Computed values

According to rev-vdW-DF2, WMo3Se2Te6 [#8] has a calculated band gap of 0.66 eV. At the AM05 level, FeNiB2 [#38] (+1% uniaxial deformation along [010]) shows a calculated band gap of 0.00 eV. At the GGA-PBEsol level, NaIn [Pm-3m] shows a calculated band gap of 0.00 eV. According to revPBE, BaSrTi2O6 [#123] (biaxial ε_∥ = +2.4%, (100) plane) has a calculated band gap of 1.68 eV. Experiment gives Ba0.5Sr0.5TiO3 (alloy, Pm-3m) an optical gap of 3.2 eV (film, spin-coated at 8000 rpm on Si, annealed at 850 C, Tauc plot from reflectance). At the vdW-DF level, Li2LaBiS4 [C2/m] shows a calculated band gap of 2.04 eV. At the AM05 level, Fe4CuNi2 [#166] shows a calculated band gap of 0.00 eV. According to HSE06@PBE, Cd3SeTe2 [#44] (biaxial ε_∥ = +0.75%, (001) plane) has a calculated band gap of 1.28 eV. According to HSE06+D3(BJ)-ATM, K2AgLuCl6 [#225] (external pressure of 1 GPa) has a calculated band gap of 4.97 eV. According to HSE06+D3(BJ), MgCdHF3 [#63] ((001)-plane biaxial strain: +1.5%, cell clamped out of plane) has a calculated band gap of 5.87 eV. According to GW (G0W0 from PBEsol), In3Al2P4Sb [#8] has a calculated band gap of 1.38 eV. According to PBEsol+D3(BJ), GaAlO3 [#148] has a calculated band gap of 3.70 eV. In experiments on GaAlO3 (alloy, R-3c), the band gap is 6.45 eV (film, XPS energy-loss onset). According to GGA-PBE, Ta3TiC4 [#47] (-1.5% uniaxial deformation along [010]) has a calculated band gap of 0.00 eV.